Simulation summary

We ran GGA-PBEsol on titanium incorporated on the tin sublattice in ordered Sn0.5Si0.5O2 [Cmmm, No. 65] (sublattice concentration 1/4) and found that its theoretical largest spacing between adjacent energy levels near the Fermi level is 2.071 eV and its theoretical HOMO-LUMO energy gap ΔEHL is 2.071 eV. We ran HSE on a neutral interstitial hydrogen atom in Ga2AlN3 (gallium aluminum nitride) [C222_1, No. 20] (48 atoms/cell) and found that its theoretical largest spacing between adjacent energy levels near the Fermi level is 3.713 eV and its theoretical HOMO-LUMO energy gap ΔEHL is 0.000 eV. Experimentally, Ga2AlN3 (alloy, P63mc) has a band gap of 4.09 eV (film, photoluminescence peak). We ran HISS on a two-dimensional (2D) nanosheet of ordered SnS1.5Te0.5 and found that its theoretical largest spacing between adjacent energy levels near the Fermi level is 1.472 eV and its theoretical HOMO-LUMO energy gap ΔEHL is 1.472 eV. We ran r²SCAN on In4PAs3 [Pm] and found that its theoretical largest spacing between adjacent energy levels near the Fermi level is 0.330 eV and its theoretical HOMO-LUMO energy gap ΔEHL is 0.330 eV. We ran HSE on indium incorporated on the mercury sublattice (site 2 of 4) in Cd3Hg4STe6 [P1, No. 1] (sublattice concentration 1/8) and found that its theoretical largest spacing between adjacent energy levels near the Fermi level is 0.442 eV and its theoretical HOMO-LUMO energy gap ΔEHL is 0.000 eV. When K2CdCl4 [C2/m] is calculated with CAM-B3LYP, the theoretical largest spacing between adjacent energy levels near the Fermi level is 8.091 eV and the theoretical HOMO-LUMO energy gap ΔEHL is 8.091 eV. We ran DD-RSH-CAM on a neutral La vacancy in Ba2LaNbO6 [I4/m] (40-atom cell) (remark: doubtful) and found that its theoretical largest spacing between adjacent energy levels near the Fermi level is 2.001 eV. When a neutral strontium-on-thallium antisite (site 2 of 2) in SrTl2SnCl6 (strontium thallium tin chloride) [R3, No. 146] (30 atoms/cell) is calculated with GW (G₀W₀@r2SCAN) (remark: doubtful), the theoretical largest spacing between adjacent energy levels near the Fermi level is 2.736 eV. When a neutral sodium-on-potassium antisite in K2NaCoN6O12 [Fm-3, No. 202] (44 atoms/cell) is calculated with PBEsol+U, the theoretical largest spacing between adjacent energy levels near the Fermi level is 2.570 eV and the theoretical HOMO-LUMO energy gap ΔEHL is 2.570 eV. When selenium incorporated on the bismuth sublattice in rhombohedral bismuth telluride (12.5% Se doping) is calculated with r2SCAN+rVV10, the theoretical largest spacing between adjacent energy levels near the Fermi level is 0.344 eV and the theoretical HOMO-LUMO energy gap ΔEHL is 0.000 eV. In the lab, undoped Bi2Te3 (R-3m) shows a band gap of 0.15 eV (0 K). We ran HSE06+SOC on RbMgIrCl6 [P312] and found that its theoretical largest spacing between adjacent energy levels near the Fermi level is 3.561 eV and its theoretical HOMO-LUMO energy gap ΔEHL is 3.561 eV. When a neutral H interstitial in LiScAs2O7 [C2] (33-atom cell) is calculated with r2SCAN+D3(BJ), the theoretical largest spacing between adjacent energy levels near the Fermi level is 2.124 eV and the theoretical HOMO-LUMO energy gap ΔEHL is 1.044 eV. When P substituting for V in zircon-type ScVO4 [I41/amd] (1 in 6) is calculated with GGA-PBEsol, the theoretical largest spacing between adjacent energy levels near the Fermi level is 2.689 eV and the theoretical HOMO-LUMO energy gap ΔEHL is 2.689 eV. In experiments on undoped ScVO4 (I41/amd), the optical gap is 3.49 eV (77 K, lowest band of the luminescence excitation spectrum). We ran r²SCAN on Cd substituting for Mg in rock-salt MgSe [Fm-3m] (1 in 27) and found that its theoretical largest spacing between adjacent energy levels near the Fermi level is 2.336 eV and its theoretical HOMO-LUMO energy gap ΔEHL is 2.336 eV. In the lab, undoped MgSe (zincblende, F-43m) shows a band gap of 4.0 eV. We ran MS1 on a neutral sodium monovacancy in NaTl3Br4 (sodium thallium bromide) [Cmmm, No. 65] (32 atoms/cell) and found that its theoretical largest spacing between adjacent energy levels near the Fermi level is 2.467 eV and its theoretical HOMO-LUMO energy gap ΔEHL is 0.000 eV. When nitrogen incorporated on the oxygen sublattice (site 3 of 6) in CsAuI4O12 [C2, No. 5] (4.17% N doping) is calculated with GGA-PBEsol (remark: doubtful), the theoretical largest spacing between adjacent energy levels near the Fermi level is 1.059 eV. As measured, undoped CsAuI4O12 (C2) has a band gap of 2.6 eV. When MgB4 (magnesium tetraboride) [Pnma, No. 62] is calculated with r²SCAN, the theoretical largest spacing between adjacent energy levels near the Fermi level is 0.455 eV and the theoretical HOMO-LUMO energy gap ΔEHL is 0.455 eV. We ran GGA-PBEsol on calcium incorporated on the gallium sublattice in Ga2S2Te [I4_1md, No. 109] (4.17% Ca doping) and found that its theoretical largest spacing between adjacent energy levels near the Fermi level is 1.427 eV and its theoretical HOMO-LUMO energy gap ΔEHL is 0.353 eV. We ran r2SCAN0 on a neutral native platinum interstitial in PtSe (platinum selenide) [P4_2/m, No. 84] (32 atoms/cell) and found that its theoretical largest spacing between adjacent energy levels near the Fermi level is 0.691 eV and its theoretical HOMO-LUMO energy gap ΔEHL is 0.691 eV. We ran GGA-PBEsol on germanium incorporated on the arsenic sublattice (site 1 of 2) in ordered BeSiP0.5As1.5 [C2, No. 5] (6.67% Ge doping) and found that its theoretical largest spacing between adjacent energy levels near the Fermi level is 0.547 eV and its theoretical HOMO-LUMO energy gap ΔEHL is 0.000 eV. We ran HSE on a neutral oxygen monovacancy (next to 2 Sn and 1 Zn) in Sn2ZnO3 (tin zinc oxide) [Pmn2_1, No. 31] (24 atoms/cell) and found that its theoretical largest spacing between adjacent energy levels near the Fermi level is 1.300 eV and its theoretical HOMO-LUMO energy gap ΔEHL is 1.300 eV. We ran DD-RSH-CAM on HfGeSi2O8 [Immm] and found that its theoretical largest spacing between adjacent energy levels near the Fermi level is 6.185 eV and its theoretical HOMO-LUMO energy gap ΔEHL is 6.185 eV. When germanium incorporated on the silicon sublattice in zircon-type ZrSiO4 (sublattice concentration 1/6) is calculated with DD-RSH-CAM, the theoretical largest spacing between adjacent energy levels near the Fermi level is 8.139 eV and the theoretical HOMO-LUMO energy gap ΔEHL is 8.139 eV. Measurements on undoped ZrSiO4 (I41/amd) find a band gap of 7.1 eV (estimate from synchrotron-excited luminescence spectra). When a neutral silicon monovacancy in CaSiF6 (calcium hexafluorosilicate) [Fm-3m, No. 225] (32 atoms/cell) is calculated with GGA-PBEsol, the theoretical largest spacing between adjacent energy levels near the Fermi level is 6.898 eV and the theoretical HOMO-LUMO energy gap ΔEHL is 0.000 eV.